Computed values

According to r2SCAN meta-GGA, Zr2TaSiC4 (space group P3m1) has an average volume per atom of 14.3 A^3/atom.
At the HSE06 hybrid DFT level, Se substituting for O (site 5 of 6) in Bi2Ti4O11 (space group P-1) (1 in 22) (remark: doubtful: the cells may differ in a second way, such as a distortion that only some of them made, so their differences needn't come from the stated change) shows a substitution energy E_sub of 4.87 eV.
According to vdW-DF3-opt2, the (100) surface of CsK2CdF5 (space group Immm) (8.7 Å film) (remark: doubtful: it includes the strain energy of another functional's geometry) has a surface formation energy of 0.36 J m⁻².
At the HSE06 hybrid DFT level, Ti substituting for Sc in ScZrCoGe2 (space group C2/m) (16.7% Ti) shows an electronic DOS in a window of about ±0.4 eV centered on the Fermi energy of 0.360 states/eV per atom.
According to MACE-MPA-0 (machine-learned potential), Sr2HfBiO6 (space group P21/c) (remark: without LO-TO splitting) has a highest phonon wavenumber at q = 0 (without LO–TO splitting) of 677 cm⁻¹.
According to PET-MAD-S 1.6 (machine-learned potential), Pb₂Ge₅Se₅Te₂ (space group Imm2) has a highest Γ-point phonon frequency of the simulation cell of 202.2 cm⁻¹.
At the HSE06 hybrid DFT level, a (112̄0) slab of TiCrAlC (titanium chromium aluminum carbide) (space group P6̄m2) (slab thickness = 5.8 Å) shows an electronic DOS in a window of about ±0.2 eV centered on the Fermi energy of 0.303 states/eV per atom.
At the PET-OMat-S (machine-learned potential) level, a neutral titanium vacancy (V_Ti) in Ti-Pd-Ni compound TiPdNi₄ (space group F4̄3m) (vs. pure elements, 24 atoms/cell) shows a defect formation enthalpy ΔHf of 4.48 eV.
At the PET-OMat-S (machine-learned potential) level, Zr₂NiGeSi (space group C2/m) shows an average volume per atom of 16.5 A^3/atom.
At the EV93 level, ordered Sn₀.₂₅Si₀.₇₅O₂ (space group P3m1) shows an electron band mass of 0.73 m0.
According to HSE06 hybrid DFT, Bi substituting for Si in MnAlSi (space group I4mm) (1 in 16) (remark: doubtful) has a total spin magnetic moment of the cell of 0.393 Bohr magnetons and a largest single-site spin moment (m_max) of 0.261 Bohr magnetons.
At the r2SCAN meta-GGA level, a sheet of InAlTe₃ (indium aluminum telluride) (space group R3m) (1L) (remark: doubtful: it includes the strain energy of another functional's geometry) shows a formation energy of -0.37 eV atom⁻¹.
At the MACE-MPA-0 (machine-learned potential) level, a neutral Pt-on-Ni antisite (site 1 of 2) in PtNi6Ge (space group P-6m2) (24-atom cell, from the pure elements) shows a defect formation enthalpy ΔHf of 0.08 eV.
In experiments on Pb3Bi2S6 (C2/m), a = 13.511, b = 4.085, c = 20.649 Å (crystal structure refinement, on the paper's own axes). According to r2SCAN meta-GGA, xilingolite (Pb₃Bi₂S₆) has a lattice parameter a of 13.62 angstrom, a cell length b of 4.098 angstrom, a unit-cell parameter c of 21.12 angstrom and an angle β between the conventional lattice vectors a and c of 92.69 degrees.
At the WC level, HfW₂MoSi₇As (space group Amm2) (short dopant–dopant distance) shows an electronic DOS in a window of about ±0.4 eV centered on the Fermi energy of 0.279 states/eV per atom.
According to r2SCAN meta-GGA, Al₇P₄Sb₂As (space group P1) has an average volume per atom of 23.1 A^3/atom.